Computed values

C2H4O2SSe [Pc] (external pressure of 3 GPa) was studied in HSE06+D3(BJ), where its theoretical minimum direct band gap equals 4.342 eV and its directionally averaged hole effective mass (harmonic mean) equals 1.225 m0.
AlAgGeS4 [I-4] (uniaxial strain ε = +1% along [001]) was studied in TASK, where its theoretical minimum direct band gap equals 3.020 eV.
Within r2SCANh, Hg3Cd2Se2TeS2 [Pm] (external pressure of 4.5 GPa) is found to have a theoretical minimum direct band gap of 0.665 eV.
Within HSE06, Ga3BN3P [Cm] (external pressure of 9 GPa) (remark: doubtful) is found to have a theoretical minimum direct band gap of 0.662 eV.
β-SnSe [Cmcm] (at 0.5 GPa) was studied in rMGGAC (remark: doubtful: the run may have ended in a false, metastable or unconverged electronic or spin state), where its theoretical minimum direct band gap equals 0.786 eV. Measurements on SnSe (Pnma) at ambient pressure find a smallest direct gap of 1.3 eV (bulk).
Cs2PdH6 [Fm-3m] (on the lattice of Rb2PdH6) was studied in SOGGA, where its theoretical minimum direct band gap equals 3.058 eV.
Within PBE0, Al4Ga4P5As3 [Pmm2] is found to have a theoretical minimum direct band gap of 2.848 eV and a median energy of optical excitations of 5.972 eV.
GeCu2O4 [C2/c] (biaxially strained by -0.5% in the (110) plane) was studied in HSE06, where its theoretical minimum direct band gap equals 3.869 eV and its maximum atom-resolved spin moment equals 0.738 μB. When GeCu2O4 (I41/amd) is measured, the ordered moment is 0.89 μB (for Cu, roughly, at 2 K, by neutron diffraction, on a powder).
ZrPbO3 [Amm2] (uniaxial strain ε = -1.5% along [001]) was studied in DD-r2SCANH, where its theoretical minimum direct band gap equals 4.514 eV.
In2Si2S5O [Cm] was studied in DD-r2SCANH, where its theoretical minimum direct band gap equals 2.525 eV.
Within WC, ZnAg2SiSSe3 [Cm] (+2.4% biaxial strain parallel to (001), zero out-of-plane strain) is found to have a theoretical minimum direct band gap of 0.744 eV.
PbO2 [I41/amd] (biaxially strained by +2% in the (100) plane) was studied in HSEsol (remark: doubtful), where its theoretical minimum direct band gap equals 1.312 eV.